Computed values

Calculations on Sb₂Se₂Te in R3m, No. 160 ((0001) plane strained biaxially by -1.5%) with PBE0 yield a computed band gap of 0.82 eV.

With PBE, we obtain for B₂NAs in P4̄m2, No. 115 (remark: without LO-TO splitting) a highest zone-center phonon of 829 cm⁻¹.

With rev-vdW-DF2, we obtain for InBN₂ in R32, No. 155 (P = 8 GPa) a volume of 11.5 Å³ per atom.

Calculations on HfNb3O8 in Immm (+3.6% biaxial strain in the (010) plane, other dimensions held) with r2SCAN yield a mean distance to the nearest neighbour of 2.071 Å, a shortest distance from O to its first shell of neighbours of 2.031 Å and a longest distance from O to its first shell of neighbours of 2.225 Å.

Calculations on Pb6SSe2Te3 in C2 (+0.8% biaxial strain in the (100) plane) with GFN1-xTB (tight binding) yield a volume of 27.6 Å³ per atom.

Calculations on β1-NiZn with PBEsol yield a resistivity times mean free path, ρλ (in the basal plane) of 12.77 10⁻¹⁶ Ω m² and a resistivity times mean free path, ρλ (along c) of 6.240 10⁻¹⁶ Ω m².

Calculations on rock-salt CaS in Fm3̄m, No. 225 ((111) plane strained biaxially by +2.4%) with PBE yield a lowest optical phonon at the zone centre (negative if imaginary) of 197.1 cm⁻¹, a mean electronic relative permittivity of 4.937, a long-wavelength refractive index (mean over directions) of 2.222 and a birefringence (extraordinary less ordinary index) of -0.016.

With PBEsol, we obtain for In6P4SbAs in Cm a mean distance from the In site to its 4 nearest neighbours of 2.608 Å.

With PET-OMat-S (machine-learned potential), we obtain for Sr₃SeTe₂ in P6̄m2, No. 187 a shear modulus (Hill average) of 19.37 GPa, a Young's modulus (Hill average) of 48.81 GPa, an elastic constant C11 of 56.03 GPa, an elastic constant C12 of 22.20 GPa, an elastic constant C13 of 18.95 GPa and an elastic constant C33 of 73.89 GPa.

Calculations on ordered Hf₀.₅Zr₀.₅O₂ in P4̄m2, No. 115 with LDA+U yield a computed smallest direct gap of 4.288 eV.

Calculations on sphalerite ZnTe with GW (G0W0@PBE) yield a computed band gap of 2.27 eV. Measurements on it find a band gap of 2.39 eV (2 K).

Calculations on Si5C3 in R3m (at 3 GPa) with PBE+D3(BJ) yield a change in volume of -2.166 %.

Calculations on a sheet of C (+4.8% uniaxial strain in its plane, at right angles to a shortest lattice vector) with LCBOP (force field) (remark: without LO-TO splitting) yield a highest zone-center phonon of 1510 cm⁻¹.

Calculations on HfSnSi₂O₈ in I4̄m2, No. 119 ((001) plane strained biaxially by -3.6%) with MACE-MPA-0 (machine-learned potential) yield a lowest optical phonon at the zone centre (negative if imaginary) of 95.30 cm⁻¹.

With optB86b-vdW, we obtain for Al₂CS in R3m, No. 160 (remark: without LO-TO splitting) a highest zone-center phonon of 724 cm⁻¹.

Calculations on Mo₆AgS₈ Chevrel phase with AM05 (remark: doubtful) yield a density of states within about 0.4 eV of the Fermi level of 0.531 states/eV per atom.